First-principles data

| Crystal | Space group | Case | Functional | Remark | Result | expt. |
|---|---|---|---|---|---|---|
| Bi₂O₂(SO₄) | C2/c | interstitial Mg (Mgᵢ) | r2SCAN, against HSE06's band edges | - | defect's donor level, below the conduction-band bottom 1.05 eV; defect's deepest level, from the nearer band edge 1.05 eV | - |
| Ca₄Al₂N | I4₁/amd | - | r2SCAN meta-GGA | - | formation energy -0.57 eV per atom | - |
| SrGa₂As₂ | P2/m | (210) face | r2SCAN meta-GGA | on (210), C next to Ga, H to As | energy of CH4's fragments side by side in r2SCAN 0.78 eV | - |
| NaGaO₂ | Pna2₁ | (110) face | r2SCAN meta-GGA | - | surface energy 1.13 J/m² | - |
| NiC8O2N6H12S2 | P21/c | - | r2SCAN+rVV10 | - | shear modulus 5 GPa; Young's modulus 13 GPa | - |
| monoclinic Nb₆C₅ | - | - | r2SCAN meta-GGA | - | volume 12.1 Å³ per atom | volume 12.00 Å³/atom (diffraction) |
| SrZrO3 | Cmcm | - | r2SCAN meta-GGA | - | net magnetic moment 0.00 μB per atom | - |
| As₂TeSe₆ | C2/m | - | vdW-DF3-opt2 | - | net magnetic moment 0.00 μB per atom | - |